First-principles data

At the DFT-PBEsol level, ScInN2 (R-3m) shows a lattice parameter a of 3.249 angstrom, a cell parameter along the c axis of 15.55 angstrom, a density ρ of 6.582 g/cm^3, an average distance from each atom to its closest neighbor of 2.261 angstrom and a minimum distance between any two atoms of 2.241 angstrom. At the DFT-PBEsol level, rocksalt tin monophosphide shows a cell volume per atom of 21 Å^3/atom. At the DFT-PBE level, a (1 1 0) slab of ordered Mg0.75Zn0.25O (P4/mmm, tetragonal) (6.3-Å-thick slab) shows a calculated energy gap of 2.6 eV. At the vdW-DF level, a neutral Co-on-Ag antisite (next to 7 Ag, 3 Co and 2 Cu) in CoAg2Cu (Cm) (24-atom cell, from the pure elements) (remark: doubtful: it includes the strain energy of another functional's geometry) shows an E_f of -0.3 eV. According to MACE-MPA-0+D3(BJ) (machine-learned potential), ordered Mg0.5Zn0.5O (P3m1, trigonal) has an E_form of -2.2 eV per atom. According to HSE06@PBE, a Te(Se) center in ordered MoS1.5Se0.5 (P-3m1, trigonal) (1 of 6 replaced) has a calculated widest band gap in the vicinity of the Fermi level of 0.759 eV and a calculated HOMO-LUMO gap of 0.759 eV. As measured, MoS1.5Se0.5 (alloy, P63/mmc) has an optical gap of 1.79 eV (1 layer, photoluminescence). At the DFT-PBEsol level, Al8C3Si3 (P-1, triclinic) shows a lattice parameter a of 3.432 angstrom, a unit-cell parameter b of 6.759 angstrom and a cell parameter along the c axis of 9.180 angstrom. According to BLYP, a (0 1 0) slab of TiVO4 (Cmmm, orthorhombic) (9.8-Å-thick slab) has a work function Φ of 4.9 eV. At the DFT-PBEsol level, a (1 0 0) slab of ordered CsCl0.2Br0.8 (I4/m, tetragonal) (22.6-Å-thick slab) shows a calculated direct band gap of 4.079 eV. At the SCAN level, LaCrGe3 (P63/mmc, hexagonal) shows an electronic density of states near the Fermi level (within about 0.4 eV) of 0.402 states/eV per atom, a spin polarization near E_F of -5.54 % and a maximum site-projected spin moment of 1.780 μB. Experiment gives it an ordered moment of 1.4 μB (hexagonal perovskite, for Cr, 5 K, neutron powder diffraction). At the DFT-PBE level, a v(Ta)^{0} center in Ta6C2N (P312, trigonal) (vs. pure elements, 27 atoms/cell) shows an E_f of 4.1 eV. At the DFT (LDA) level, a v(Nb)^{0} center in a sheet of NbSe2 (niobium diselenide) (36-site supercell) shows a work function Φ of 5.7 eV.